- rhombohedral Zn13InAsS13 (R3), (14-50) face: r2SCAN surface energy 0.6 J/m2
- trigonal NaTh2S3 (P-3m1), (01-14) face: r2SCAN surface energy 0.7 J/m2
- tetragonal thorium oxytelluride (P4/nmm): HSE06 calculated band gap 1.4 eV; vs lab value: optical gap = 1.45 eV (at an unstated temperature, by optical absorption, on a single crystal)
- rhombohedral Cu2NiSn3S8 (R-3m): HSE06 calculated least direct gap 1.42 eV, calculated band gap with spin-orbit coupling 1.34 eV
- tetragonal PbBiAlTiO6 (P4/m): PBEsol bulk modulus 66 GPa
- YIrTe4 (Pnma), (001) surface: r²SCAN+rVV10 (remark: perhaps lowered by a distortion) surface energy 0.6 J/m2
- In2Ti6N7 (P-3m1): r2SCAN volume 11 Å³/atom
- monoclinic Sm2CoHfO6 (P21/c): r²SCAN+U+rVV10 volume 12 Å³/atom
- orthorhombic RbHgI3 (Pnma): r²SCAN+rVV10 volume 40 Å³/atom
- monoclinic Li6TaSb17O48 (C2/m), (010) face: r2SCAN surface energy 1.6 J/m2
- orthorhombic Ba3AlO3NHF (Pnma): HSE06 calculated band gap 4.8 eV
- triclinic CuSb6O8(SO4)2 (P-1): r²SCAN+U+rVV10 (remark: the magnetic order is undecided) largest atomic moment 0.70 μB, magnetisation 0.03 T, lead of parallel spins over the best other order -1 meV per magnetic atom
- tetragonal LaTiGe (P4/nmm): r2SCAN net moment 0.0 μB/atom
- tetragonal Sr2Nb3Ru8Sn5 (I4/mmm): r²SCAN+rVV10 mean surface energy of the equilibrium shape 0.96 J/m², share of the equilibrium shape on its main form of face 66 %, flatness of the equilibrium shape 3.81, elongation of the equilibrium shape 1, sphericity of the equilibrium shape 0.68, formation energy of a 5 nm particle -0.223 eV per atom
- β-lead(II) oxide: r2SCAN energy of formation -1.2 eV/atom; vs lab value: formation enthalpy = -217.3 kJ/mol, or -1.126 eV/atom (massicot, 298 K)
- triclinic Ca3Zn3Al10Te20 (P1): r2SCAN volume 32 Å³/atom